When Sc3CoGa3Si2 (space group P-62m, hexagonal) is calculated with r2SCAN meta-GGA, the cell volume per atom is 16.2 Å3/atom. When PdP3O9 (space group Cc) is calculated with r2SCAN meta-GGA, the cell volume per atom is 12.4 Å3/atom. When La2NiCu3Sb4 (space group P-4m2, tetragonal) is calculated with r2SCAN meta-GGA, the cell volume per atom is 21.5 Å3/atom. When Pd2TiSn (space group I4/mmm) is calculated with r2SCAN meta-GGA, the cell volume per atom is 16.5 Å3/atom. We ran r2SCAN meta-GGA on NiAs-type NiPo and found that its cell volume per atom is 20.2 Å3/atom. When Cu3FeCmTi3O12 (space group R-3, rhombohedral) is calculated with r²SCAN+U, the cell volume per atom is 10.3 Å3/atom. When Na2Li3IrO6 (space group C2/m, monoclinic) is calculated with r2SCAN meta-GGA, the cell volume per atom is 10.2 Å3/atom. We ran r2SCAN meta-GGA on ScHf5Ru4 (space group P4/mmm, tetragonal) and found that its cell volume per atom is 18.1 Å3/atom. We ran r2SCAN meta-GGA on ScZr2Pd (space group I4/mmm, tetragonal) and found that its cell volume per atom is 20.6 Å3/atom. We ran r2SCAN meta-GGA on Sc4MgRh5 (space group P4/mmm, tetragonal) and found that its cell volume per atom is 16.2 Å3/atom. We ran r2SCAN meta-GGA on TaW2Mo (space group Pmmm) and found that its cell volume per atom is 16.2 Å3/atom. When Na3La9O3(BO3)8 (space group P-62m, hexagonal) is calculated with r2SCAN meta-GGA, the cell volume per atom is 12.7 Å3/atom. Experimentally, it has a volume of 12.73 Å³/atom (diffraction). When Fr2HgCl2F2 (space group I4/mmm, tetragonal) is calculated with r²SCAN+rVV10, the cell volume per atom is 28.0 Å3/atom. When RbTh2(PO4)3 (space group C2/c) is calculated with r2SCAN meta-GGA, the cell volume per atom is 13.6 Å3/atom. We ran r²SCAN+rVV10 on K2Na3TlBr6 (space group C2/m, monoclinic) and found that its cell volume per atom is 30.2 Å3/atom. When ScMg2Ni (space group Cmcm) is calculated with r2SCAN meta-GGA, the cell volume per atom is 19.0 Å3/atom. When Mn3CoRh2As3 (space group Amm2, orthorhombic) is calculated with r2SCAN meta-GGA, the cell volume per atom is 14.4 Å3/atom. When Ca3Cu4Si2 (space group C2/m, monoclinic) is calculated with r2SCAN meta-GGA, the cell volume per atom is 19.5 Å3/atom. When Li2Sc2Pd2PbSn (space group P-4m2, tetragonal) is calculated with r2SCAN meta-GGA, the cell volume per atom is 17.5 Å3/atom. We ran r2SCAN meta-GGA on BaCoAuP (space group P4/nmm) and found that its cell volume per atom is 21.4 Å3/atom. We ran r2SCAN meta-GGA on LaPd4Te2 (space group P42/mnm, tetragonal) and found that its cell volume per atom is 20.3 Å3/atom. We ran r2SCAN meta-GGA on YRuSn (space group P4/nmm) and found that its cell volume per atom is 22.8 Å3/atom. We ran r²SCAN+rVV10 on Ni2SnSe3 (space group R-3m, rhombohedral) and found that its cell volume per atom is 19.2 Å3/atom. We ran r2SCAN meta-GGA on CaNiSiN (space group P4/nmm, tetragonal) and found that its cell volume per atom is 13.9 Å3/atom. We ran r2SCAN meta-GGA on CsK3Cd2H8 (space group P-3m1, trigonal) and found that its cell volume per atom is 22.2 Å3/atom. When Mn3SbTe3 (space group P63/m, hexagonal) is calculated with r²SCAN+rVV10, the cell volume per atom is 26.9 Å3/atom. We ran r²SCAN+rVV10 on RbMnBi (space group P4/nmm, tetragonal) and found that its cell volume per atom is 32.9 Å3/atom. When Y3AlTe (space group C2/m, monoclinic) is calculated with r²SCAN+rVV10, the cell volume per atom is 28.7 Å3/atom. We ran r2SCAN meta-GGA on PbAlSbO6 (space group P-31c, trigonal) and found that its cell volume per atom is 11.3 Å3/atom. When AuInGa3 (space group P21/m, monoclinic) is calculated with r2SCAN meta-GGA, the cell volume per atom is 20.4 Å3/atom. We ran r²SCAN+rVV10 on BaGaBi (space group P63mc) and found that its cell volume per atom is 33.6 Å3/atom. We ran r²SCAN+rVV10 on K2TiTe2Se (space group P-1, triclinic) and found that its cell volume per atom is 35.8 Å3/atom.